Simulation summary

DFT (r2SCAN) run on Y2Mo2Ge2C in C2/m, monoclinic finished: unit-cell parameter a = 11.09 Å, lattice constant b = 3.844 Å, unit-cell parameter c = 7.174 Å, density = 6.913 g/cm³, ⟨dNN⟩ = 2.338 Å, angle between the a and c axes of the conventional cell = 124.1 deg
DFT (PBEsol) run on SrAuSn in Cmcm, orthorhombic finished: unit-cell parameter a = 4.773 Å, lattice constant b = 8.273 Å, unit-cell parameter c = 8.014 Å, density = 8.465 g/cm³, ⟨dNN⟩ = 2.972 Å, average distance from Sr to its 12 nearest neighbors = 3.408 Å
DFT (r2SCAN) run on Mg6LaCu2 in P4/mmm, tetragonal, Au dopant on a Mg site (Au_Mg) (site 2 of 3), sublattice concentration 1/24 finished: unit-cell parameter a = 4.292 Å, unit-cell parameter c = 10.44 Å, avg. dopant–NN distance (12 neighbors) = 3.042 Å, relative change in volume per atom = -1.757 %
DFT (r2SCAN) run on Zr2PtGa2 in P4/mbm finished: unit-cell parameter a = 6.513 Å, unit-cell parameter c = 4.201 Å, density = 9.634 g/cm³, ⟨dNN⟩ = 2.603 Å, minimum interatomic distance = 2.490 Å
DFT (r2SCAN) run on SrHgSn in Cmc21, La substituting for Sr, 1 in 8 finished: unit-cell parameter a = 4.931 Å, lattice constant b = 8.552 Å, unit-cell parameter c = 8.327 Å, avg. dopant–NN distance (14 neighbors) = 3.616 Å, relative change in volume per atom = -0.219 %
DFT (r2SCAN) run on BaGaP2O8 in C2/m, S substituting for P, 1 in 8 finished: unit-cell parameter a = 8.114 Å, lattice constant b = 5.167 Å, unit-cell parameter c = 7.773 Å, avg. dopant–NN distance (4 neighbors) = 1.479 Å, relative change in volume per atom = -0.112 %
hybrid DFT (HSE06) run on YTa3N6 in P21/m, monoclinic, P dopant on a N site (P_N) (site 6 of 6), sublattice concentration 1/24 finished: unit-cell parameter a = 8.568 Å, lattice constant b = 3.182 Å, unit-cell parameter c = 8.929 Å, avg. dopant–NN distance (5 neighbors) = 2.469 Å, relative change in volume per atom = 2.968 %
DFT (r2SCAN) run on red lead (Pb3O4) in Pbam, orthorhombic finished: unit-cell parameter a = 6.954 Å, lattice constant b = 9.948 Å, unit-cell parameter c = 3.449 Å
DFT (r2SCAN) run on Ga4Al3As7 in Imm2, orthorhombic, S dopant on an As site (S_As) (site 4 of 7), sublattice concentration 1/14 finished: unit-cell parameter a = 4.042 Å, lattice constant b = 4.018 Å, unit-cell parameter c = 39.39 Å, avg. dopant–NN distance (4 neighbors) = 2.458 Å, relative change in volume per atom = 0.166 %
DFT (r2SCAN) run on SiSn in Pmm2 finished: unit-cell parameter a = 4.210 Å, lattice constant b = 4.249 Å, unit-cell parameter c = 18.12 Å
HSE06+D3 run on Sr2CaI6 in C2/m, monoclinic finished: unit-cell parameter a = 19.73 Å, lattice constant b = 4.702 Å, unit-cell parameter c = 9.032 Å, density = 3.923 g/cm³, ⟨dNN⟩ = 3.212 Å, angle between the a and c axes of the conventional cell = 99.34 deg
DFT (r2SCAN) run on MgCd4Zn3S8 in P3m1, trigonal, Sb dopant on a S site (Sb_S) (site 5 of 8), sublattice concentration 1/24 finished: unit-cell parameter a = 4.004 Å, unit-cell parameter c = 26.68 Å, avg. dopant–NN distance (4 neighbors) = 2.679 Å, relative change in volume per atom = 1.448 %
DFT (PBEsol) run on Ti3Al in P63/mmc, Sr substituting for Ti, 1 in 18 finished: unit-cell parameter a = 5.756 Å, unit-cell parameter c = 4.676 Å, avg. dopant–NN distance (12 neighbors) = 2.981 Å, relative change in volume per atom = 4.035 %
r2SCAN+D3(BJ) run on HfSnTe4 in P3m1, trigonal, I dopant on a Te site (I_Te) (site 3 of 4), sublattice concentration 1/16 finished: unit-cell parameter a = 4.048 Å, unit-cell parameter c = 13.62 Å, avg. dopant–NN distance (3 neighbors) = 3.012 Å, relative change in volume per atom = 0.097 %
rev-vdW-DF2 run on CDW phase of 1T-titanium diselenide finished: unit-cell parameter a = 7.040 Å, unit-cell parameter c = 11.96 Å, density = 5.325 g/cm³, ⟨dNN⟩ = 2.541 Å, average interlayer spacing = 5.982 Å [expt.: a = 7.059, c = 11.993 Å (single crystal, 30 K, synchrotron single-crystal X-ray diffraction); TiSe2 (hexagonal, P-3m1): density = 5.26 g/cm³]
DFT (r2SCAN) run on Cu7Al6 in R-3m, rhombohedral finished: unit-cell parameter a = 4.854 Å, unit-cell parameter c = 25.23 Å